compound & symmetry & case & observed & functional & remark & result \\
\hline
ordered PbSe$_{0.5}$Te$_{0.5}$ & R-3m, no. 166 & - & PbSe0.5Te0.5 (alloy, Fm-3m): band gap = 0.3 eV (300 K, optical gap) & PBEsol0 & - & calculated lowest direct bandgap 1.194 eV \\
LiHTa$_{2}$O$_{6}$ & R3, no. 146 & - & - & r2SCAN & - & hole eff. mass (directional harmonic avg.) 1.903 m_e \\
MgBaNa$_{2}$PNO$_{8}$ & P3, no. 143 & +1.2% uniaxial strain along [11-20] & - & PBE & - & atomic volume 12.3 A^3/atom \\
Nb$_{2}$CTi & R-3m, no. 166 & - & - & SevenNet-0 (machine-learned potential) & - & Voigt–Reuss–Hill shear modulus 36.73 GPa; VRH Young's modulus 102.9 GPa; elastic tensor component C$_{11}$ 263.2 GPa; elastic tensor component C$_{12}$ 145.6 GPa; elastic tensor component C$_{13}$ 127.0 GPa; elastic tensor component C$_{33}$ 230.5 GPa \\
Ti$_{2}$SnBa$_{3}$O$_{9}$ & Cmmm, no. 65 & - & - & MACE-MPA-0 (machine-learned potential) & - & ΔH$_{f}$ -2.92 eV/atom \\
AlCoRuTa & P4mm, no. 99 & +1.5% biaxial strain in the (001) plane & - & WC & - & electronic DOS in a window of about ±0.2 eV centered on the Fermi energy 0.520 states/eV per atom; ⟨v$_{F}$⟩ 3.286 10⁵ m/s \\
Fe$_{2}$Ba$_{3}$O$_{5}$ & Immm, no. 71 & - & - & PBE+U & - & net magnetization 0.00 Bohr magnetons per atom \\
ordered Al$_{0.75}$Ga$_{0.25}$N & P3m1, no. 156 & at 1.5 GPa & - & PBE & - & atomic volume 10.8 A^3/atom \\
ordered Hf$_{0.75}$Zr$_{0.25}$O$_{2}$ & Pmm2, no. 25 & +1% uniaxial strain along [001], other dimensions held & - & PBEsol & doubtful & hole eff. mass (directional harmonic avg.) 1.206 m_e \\
ScTlMo2O8 & P-3m1 & +1.2% uniaxial strain along [0001] & - & PBEsol & - & energy relative to the unstrained structure 0.085 meV per atom; uniaxial stress (+ tensile, − compressive) 0.365 GPa \\
tetragonal BaO$_{2}$ & I4/mmm, no. 139 & - & - & LDA & - & calculated VBM–CBM gap 1.96 eV \\
Ni$_{12}$CoFe$_{2}$Mn & R-3m, no. 166 & - & - & optB88-vdW & - & net magnetization 1.09 Bohr magnetons per atom \\